[vdW-DF-cx] WTiB2 in Amm2: volume = 10.2 Å³ per atom
[DFT-PBEsol] SrMgAsCl in R3m: volume = 26.9 Å³ per atom
[hybrid DFT (HSE06)] TiSc2N3 in Immm: volume = 10.5 Å³ per atom
[DFT (LDA)] AsCl2Br in P1, at 4 GPa: volume = 22.5 Å³ per atom
[r2SCAN-L] ordered HgSe0.8Te0.2 in R3m: volume = 31.6 Å³ per atom
[DFT-PBEsol] GdOF in P4/nmm: volume = 12.0 Å³ per atom
[CAM-B3LYP] Pb3SeO4I2 in Amm2: volume = 22.8 Å³ per atom
[AM05] Rh5Pb in R32: volume = 14.7 Å³ per atom
[r2SCAN+D3(BJ)-ATM] ordered In0.75Al0.25P0.75As0.25 in Amm2, +1.2% biaxial strain in the (010) plane: volume = 25.1 Å³ per atom
[PET-MAD-S 1.6 (machine-learned potential)] ZnPd3 in R-3m: volume = 14.4 Å³ per atom
[optB88-vdW] HfAgKF6 in P312: volume = 18.0 Å³ per atom
[WC] zinc-blende cadmium(II) selenide, +2% uniaxial strain along [110]: volume = 28.2 Å³ per atom; vs experiment: unstrained CdSe (P63mc): volume 28.05 Å³/atom (diffraction)
[SevenNet-l3i5+D3(BJ) (machine-learned potential)] GaAsSiS in P3m1: volume = 21.7 Å³ per atom
[PET-OMAD-S (machine-learned potential)] rock-salt gallium mononitride in Fm-3m, +2% uniaxial strain along [001]: volume = 9.5 Å³ per atom; vs experiment: unstrained GaN (P63mc): volume 11.52 Å³/atom (diffraction)
[hybrid DFT (HSE06)] Au4Ti in I4/m: volume = 16.9 Å³ per atom
[rVV10] GeBiSe3 in P-31m: volume = 28.8 Å³ per atom